{"compound": "Pt3 V5", "space_group": "P-4m2, No. 115", "method": "DFT-r2SCAN", "V/N [Å^3/atom]": 14.0}
{"compound": "Ni1 W2", "space_group": "I4/mcm, No. 140", "method": "PET-OMat-S (machine-learned potential)", "V/N [Å^3/atom]": 14.3}
{"compound": "Ni1 Pd1 Sn2 Sr1", "space_group": "P4/nmm, No. 129", "method": "DFT-r2SCAN", "V/N [Å^3/atom]": 22.2}
{"compound": "orthorhombic lead(II) oxide", "system": "-0.8% axial strain in the [001] direction", "method": "PET-OMAD-S+D3(BJ) (machine-learned potential)", "V/N [Å^3/atom]": 17.6, "measured": "unstrained PbO (Pbcm): volume = 19.30 Å³/atom (diffraction)"}
{"compound": "Cd2 Li1 Sc1 Te4", "space_group": "I-42m, No. 121", "method": "PET-OMAD-S (machine-learned potential)", "V/N [Å^3/atom]": 33.3}
{"compound": "Si2H2Cl4", "space_group": "P21/c", "method": "rVV10", "V/N [Å^3/atom]": 22.3}
{"compound": "Al7 Co2 Ru2", "space_group": "C2/m, No. 12", "method": "MACE-MPA-0 (machine-learned potential)", "remark": "doubtful: it relaxed to a cell whose proportions differ from the given one's by over 8%", "V/N [Å^3/atom]": 14.1}
{"compound": "Cu2 Pu1 Si2", "space_group": "I4/mmm, No. 139", "method": "MACE-MPA-0 (machine-learned potential)", "V/N [Å^3/atom]": 16.1}
{"compound": "Co1 Ga1 Ge1 Sc2", "space_group": "C2/m, No. 12", "system": "-4.5% axial strain in the [100] direction", "method": "MACE-MPA-0 (machine-learned potential)", "V/N [Å^3/atom]": 16.9}
{"compound": "Ga4 V5", "space_group": "I4/mmm, No. 139", "method": "DFT-PBEsol", "V/N [Å^3/atom]": 13.7}
{"compound": "Br7 Ga1 Se1", "space_group": "Pc, No. 7", "method": "r²SCAN+D3(BJ)", "V/N [Å^3/atom]": 33.7, "measured": "volume = 33.69 Å³/atom (208 K, diffraction)"}
{"compound": "KAsSeTe", "space_group": "R3m", "method": "PET-MAD-S 1.6 (machine-learned potential)", "V/N [Å^3/atom]": 29.4}